Calculated properties

| compound | space group | case | method | remark | result |
|---|---|---|---|---|---|
| MgZnS2 | Pna21, No. 33 | - | a fit to the RPA's screening (on r²SCAN's bands) | - | inverse screening length μ 1.23 Å⁻¹ |
| ZrSiO4 | I41/amd, No. 141 | Ag interstitial | the study of a defect (r²SCAN, against HSE06's band edges) | - | defect formation energy for a midgap Fermi level, minimized over the allowed atomic chemical potentials 4.99 eV; formation energy of interstitial Ag at mid-gap, referenced to elemental Ag 4.99 eV |
| Mg7Ge9O24 | P2, No. 3 | neutral Ge vacancy | r²SCAN | - | total magnetic moment change ΔM upon vacancy formation 0.00 Bohr magnetons |
| SrSc4Ru3Sb | P4/nmm | - | r²SCAN | - | net magnetic moment μ 0.00 Bohr magnetons per atom |
| SrCa3Cu4N4 | P-42m | - | the study of doping limits (r²SCAN, against HSE06's band edges) | - | E_C − E_F at the n-type doping limit -0.72 eV; p-type Fermi-level pinning energy above the valence-band maximum -0.59 eV |
| CsCa2La2BiFe2TiO12 | P-1 | - | r²SCAN | - | E_f -2.71 eV atom⁻¹ |
| Ru2ZnSi | Fm-3m, No. 225 | - | r²SCAN | - | shear modulus μ 107 GPa; modulus of elasticity 281 GPa |
| VO2(OH) | P-1, No. 2 | (110) surface plane | r²SCAN+U+rVV10 | perhaps lowered by a distortion | surface formation energy 0.34 J m⁻² |
| HfGe4O10 | C2/m, No. 12 | - | r²SCAN | - | formation energy with respect to competing phases 82 meV/atom |
| CuP15 | P-1, No. 2 | (01-1) surface plane | r²SCAN | - | surface formation energy 0.11 J m⁻² |
| ZrGe7O16 | Immm, No. 71 | (010) surface plane | r²SCAN | - | ionization potential (IP) 8.03 eV |
| BaNb2WO6 | Amm2, No. 38 | spin polarization neglected | r²SCAN | - | V/N 14.6 Å3/atom |
| ScHf4N5 | R-3m, No. 166 | - | HSE | - | computed E_gap 0.00 eV |
| LiMgZn2GaO5 | P21, No. 4 | ion: Mn2+ | a hybrid's calculation of manganese's light (HSE06 ΔSCF on r²SCAN+U's structure, scaled to measurement) | - | luminescence energy of divalent manganese 2.29 eV |
| Rb2Ba3Au18 | R-3m, No. 166 | - | r²SCAN+rVV10 | - | V/N 23.5 Å3/atom |
| ThHf2O6 | C2/c, No. 15 | (31-1) surface plane | r²SCAN | about 0.9 eV less on a face of like energy | electron affinity E_ea calculated with a semilocal XC functional 2.00 eV; depth of the valence band maximum below the vacuum level in semilocal DFT 7.10 eV |
| LiCaAlN2 | P21/c | - | HSE | - | computed E_gap 4.02 eV |
| BaSc6Zr3C6 | C2/m, No. 12 | - | r²SCAN | the magnetic order is undecided | net magnetic moment μ 0.10 Bohr magnetons per atom |
| Ba3CaBe4(CN2)2N4 | P4/nbm, No. 125 | site: Ba2 | an estimate of Ce³⁺'s light (PBEsol ΔSCF and a learned potential's force constants, scaled to measurement) | - | estimated Ce³⁺ 5d→4f emission energy 2.39 eV |
| CsGe3P3 | C2/m, No. 12 | - | r²SCAN+rVV10 | - | bulk modulus B_0 27 GPa |
| ScNb3O6 | P6322, No. 182 | - | a fit to the RPA's screening (on r²SCAN's bands) | - | inverse screening length μ 1.41 Å⁻¹ |
| Cs2La2S3 | P-6m2 | - | r²SCAN+rVV10 | the magnetic order is undecided | net magnetic moment μ 0.08 Bohr magnetons per atom |
| cubic TiAl3 | - | - | r²SCAN, from the Fermi surface | - | average Drude plasma frequency 6.05 eV |
| SnGe6Si | P-42m | - | r²SCAN+rVV10 | - | V/N 23.6 Å3/atom |